Calculated properties

rhombohedral YMg<sub>2</sub>AsO<sub>6</sub> (R3) (R3 atomic arrangement with 46% mixed pairs) was studied in r2SCAN, where its energy relative to the R3 order with 100% unlike pairs equals -23.66 meV/atom.
Within r2SCAN+rVV10, Zr2Hf2PtSe10 (P3m1) is found to have a lattice constant a of 3.757 Å, a lattice constant c of 30.29 Å, a density of 6.838 g/cm³, a mean distance to the nearest neighbour of 2.646 Å, a shortest distance from Se to its first shell of neighbours of 2.522 Å and a longest distance from Se to its first shell of neighbours of 2.688 Å.
Within SCAN+rVV10, monoclinic OsTeSe (P2/m) is found to have an energy of formation of -0.11 eV/atom.
UNi5Si3 (P4/mmm) was studied in PET-OMat-S (machine-learned potential), where its lowest optical phonon at the zone centre (negative if imaginary) equals 38.32 cm⁻¹.
InBi (P2/m) (P2/m order with 50% unlike pairs) was studied in PBEsol, where its volume equals 29.1 Å³/atom. When InBi (P4/nmm) is measured, the volume is 29.88 Å³/atom (diffraction).
tetragonal ordered Mg<sub>0.5</sub>Hg<sub>0.5</sub>Se (I-42d) was studied in PBEsol, where its theoretical smallest direct gap equals 0.695 eV.
monoclinic Sr<sub>2</sub>RuCoO<sub>6</sub> (strontium ruthenium cobalt oxide) (C2/m) was studied in SevenNet-0 (machine-learned potential), where its lowest optical phonon at the zone centre (negative if imaginary) equals 54.99 cm⁻¹.
trigonal Mo<sub>2</sub>SnS<sub>6</sub> (molybdenum tin sulfide) (P-3m1) (lattice fixed to that of Zr<sub>2</sub>SnS<sub>6</sub>) was studied in r2SCAN+rVV10, where its density of states within about 0.2 eV of the Fermi level equals 0.628 states/eV per atom.
monoclinic CaZn<sub>2</sub>S<sub>3</sub> (calcium zinc sulfide) (C2/m) was studied in PBEsol, where its density equals 4.121 g/cm³, its mean distance to the nearest neighbour equals 2.510 Å, its lattice constant a equals 6.439 Å, its lattice constant b equals 11.10 Å, its lattice constant c equals 6.379 Å and its β of the conventional cell equals 109.3 °.
tetragonal intermetallic TiMnIrPd (P4<sub>2</sub>/mmc) was studied in r2SCAN, where its energy of formation equals -0.65 eV/atom.
Within rev-vdW-DF2, orthorhombic SeOH<sub>2</sub> (Pca2<sub>1</sub>) (under 1.5 GPa) is found to have a mean electron mass of 0.37 m_e.
K2Ti4O9 (C2/m) was studied in OFR2, where its theoretical smallest direct gap equals 3.384 eV. Experimentally, K2Ti4O9 (C2/m) has a band gap of 3.54 eV (optical absorption edge).
orthorhombic VSc<sub>2</sub>AsO<sub>8</sub> (Amm2) was studied in PBEsol, where its volume equals 12.9 Å³/atom.
cubic intermetallic TaCoPtAl (F-43m) was studied in PBEsol, where its reflectance at 589 nm equals 45.45 %, its refractive index at 589 nm equals 2.980, its extinction coefficient at 589 nm equals 2.451, its refractive index at 193 nm equals 1.964 and its extinction coefficient at 193 nm equals 2.200.
trigonal intermetallic Mg<sub>3</sub>Pd<sub>4</sub>Ga<sub>2</sub> (P-3m1) (-2.4% biaxial strain parallel to (0001)) was studied in HSE06, where its density of states within about 0.2 eV of the Fermi level equals 0.299 states/eV per atom and its mean in-plane stress, positive in tension equals -6.359 GPa.
Within r2SCAN, A15 CoV<sub>3</sub> (-2% biaxial strain parallel to (110)) is found to have a volume of 12.0 Å³/atom.